DFT results

orthorhombic zinc germanium nitride ((001) plane strained biaxially by +1.5%) was studied in r²SCAN (remark: without LO-TO splitting), where its highest optical phonon frequency at Γ equals 772 cm^-1. Experiment gives unstrained ZnGeN2 (Pna21) a highest zone-centre phonon of 785.9 cm⁻¹ (single crystal, polarized micro-Raman).
Within MACE-MPA-0 (machine-learned potential), Cd1 Ni4 Sc1 (space group F-43m, no. 216) (remark: without LO-TO splitting) is found to have a highest optical phonon frequency at Γ of 278 cm^-1.
Cl6 K2 S1 (space group C2/m, no. 12) was studied in PET-MAD-S 1.6 (machine-learned potential) (remark: without LO-TO splitting), where its highest optical phonon frequency at Γ equals 369 cm^-1.
Cu2 O4 Si1 (space group I-42d, no. 122) (+1.6% (001) biaxial strain, out-of-plane dimension fixed) was studied in PET-OMat-S (machine-learned potential) (remark: without LO-TO splitting), where its highest optical phonon frequency at Γ equals 832 cm^-1.